[MACE-MPA-0 (machine-learned potential)] tetragonal IrFeYSi₂ in No. 119 (remark: without LO-TO splitting): highest zone-center phonon = 395 cm-1
[vdW-DF2] monoclinic Sn₂TiIn₃O₆ in No. 15 (remark: doubtful: it includes the strain energy of another functional's geometry): energy relative to the C2/m order with 67% unlike pairs = -23.19 meV/atom
[B3PW91] rhombohedral BiRh₄P₃S₄ in No. 146: calculated band gap = 2.04 eV
[DFT (LDA)] tetragonal ScSr₂O₃F in No. 129 (remark: doubtful: it includes the strain energy of another functional's geometry): formation energy = -3.60 eV/atom
[hybrid DFT (HSE06)] monoclinic NbBiCa₂O₆ in No. 12, -3% uniaxial strain along [010]: calculated band gap = 2.99 eV
[DFT (r2SCAN)] trigonal ordered In₂.₅Al₀.₅N₂P in No. 156, +2% uniaxial strain along [11-20]: volume = 17.8 Å³/atom
[MS1] EuGe2-type barium disilicide, -0.75% biaxial strain in the (11-20) plane: calculated band gap = 0.00 eV [expt.: unstrained BaSi2 (Pnma): band gap 1.24 eV (diffuse reflectance)]
[DFT (r2SCAN)] triclinic ordered Mg₀.₇₅Zn₀.₂₅Sn₀.₅Si₀.₅O₃ in No. 1: hole mass (harmonic mean over directions) = 2.506 m_e